With hybrid DFT (HSE06), we obtain for InCdBiCl6 [P312] a formation energy of -1.08 eV/atom.
Calculations on MgSc3Ag2 [P4/mmm] with DFT (PBEsol) yield a formation energy of -0.21 eV/atom.
Calculations on Pt5NiSi3 [Amm2] with PET-OMat-S (machine-learned potential) yield a formation energy of -0.64 eV/atom.
Calculations on NaCaAsO4 [I-4] with DFT (LDA) yield a formation energy of -2.06 eV/atom.
With PET-MAD-S 1.6 (machine-learned potential), we obtain for HgInPTe [R3m] a formation energy of -0.25 eV/atom.
Calculations on HfTiAg [P4/nmm] with vdW-DF-cx (remark: doubtful: it includes the strain energy of another functional's geometry) yield a formation energy of -0.07 eV/atom.
With DFT (r2SCAN), we obtain for KMgSb [P63/mmc] a formation energy of -0.62 eV/atom.
Calculations on Cd2AsI [I-42d] with r2SCAN-L yield a formation energy of -0.43 eV/atom.
With hybrid DFT (HSE06), we obtain for TaNi2Si2 [I4/mmm] a formation energy of -0.57 eV/atom.
Calculations on WO3 [P4/nmm] with r2SCAN+rVV10 yield a formation energy of -2.32 eV/atom. When WO3 (P21/c) is measured, the formation enthalpy is -842.9 kJ/mol.
With DFT (r2SCAN), we obtain for In3Y2SbTe6 [Cm] a formation energy of -0.81 eV/atom.
Calculations on In2SSe2 [Imm2] with DFT (r2SCAN) yield a formation energy of -0.69 eV/atom.